Computed values

When a freestanding sheet of tin selenide (SnSe) is calculated with PBE, the softest optical mode frequency at q = 0 (negative if unstable) is 50.75 1/cm. We ran PBEsol on tetragonal lead iron tantalum oxide (Pb₂FeTaO₆) (No. 123) (under biaxial strain of +1.6% in the (001) plane) (remark: not the ground state) and found that its cell length a is 4.006 angstrom, its c-axis lattice parameter is 7.871 angstrom, its crystal density is 9.823 g/cm3, its avg. NN distance rNN is 2.113 angstrom, its minimum first-shell distance around Pb is 2.629 angstrom and its distance from lead to the furthest atom in its first coordination sphere is 3.000 angstrom. We ran PBEsol on tetragonal mercury barium cadmium oxide (HgBa₂CdO₄) (No. 123) and found that its avg. NN distance rNN is 2.225 angstrom, its cell length a is 4.221 angstrom, its c-axis lattice parameter is 9.090 angstrom and its ⟨dNN⟩ (Cd site, 4-fold coordination) is 2.110 angstrom. When tetragonal calcium niobium tin oxide (Ca₂NbSnO₆) (No. 123) (lattice parameters set to Sr₂NbSnO₆ values) is calculated with LDA, the average DOS within approximately ±0.2 eV of the Fermi level is 0.313 states/eV per atom. When orthorhombic cobalt nickel germanide (CoNiGe₂) (No. 26) (uniaxially strained by -1% along [010]) is calculated with LDA, the average DOS within approximately ±0.2 eV of the Fermi level is 0.336 states/eV per atom, the strain energy is 0.556 meV/atom and the stress along the uniaxial loading direction (positive for tension) is -1.516 GPa. When fluorite-type CoSi2 (Fm-3m) (at 12 GPa) is calculated with PBE, the atomic volume is 12 Å3/atom. As measured, CoSi2 (Fm-3m) at ambient pressure has a volume of 12.87 Å³/atom (diffraction). When tetragonal TiZrHfGeO₈ (No. 82) (uniaxially strained by -1.5% along [001]) is calculated with PET-MAD-S 1.6 (machine-learned potential), the atomic volume is 10 Å3/atom. We ran PBEsol on trigonal calcium zinc phosphide (CaZn₂P₂) (No. 164) (under biaxial strain of -1% in the (0001) plane) and found that its atomic volume is 18 Å3/atom. Measurements on unstrained CaZn2P2 (P-3m1) find a volume of 19.31 Å³/atom (diffraction).